First-principles data

## AgIn2 (Fm-3m)
DFT-r2SCAN results
remark: without LO-TO splitting
highest optical phonon frequency at Γ: 129 cm-1

## Hg2Zn3S2Te3 (R3m)
DFT-r2SCAN results
remark: without LO-TO splitting
highest optical phonon frequency at Γ: 317 cm-1

## GaSb (gallium antimonide)
rev-vdW-DF2 results
remark: without LO-TO splitting
highest optical phonon frequency at Γ: 213 cm-1
experiment: highest zone-centre phonon = 226 cm⁻¹ (by Raman scattering, on a bulk sample)

## tetragonal Pd2CuAu (No. 123)
EAM (force field) results
remark: without LO-TO splitting
highest optical phonon frequency at Γ: 211 cm-1

## MnSiO3 (Pmma)
r2SCAN+rVV10 results
remark: not the ground state; without LO-TO splitting
highest optical phonon frequency at Γ: 1107 cm-1

## rhombohedral WNi4 (No. 166), fixed WPd4 cell
DFT-r2SCAN results
remark: without LO-TO splitting
highest optical phonon frequency at Γ: 130 cm-1

## cubic CdAl2 (No. 225)
DFT-PBEsol results
remark: without LO-TO splitting
highest optical phonon frequency at Γ: 213 cm-1

## Ti4GaSn (C2/m)
DFT-PBEsol results
remark: without LO-TO splitting
highest optical phonon frequency at Γ: 293 cm-1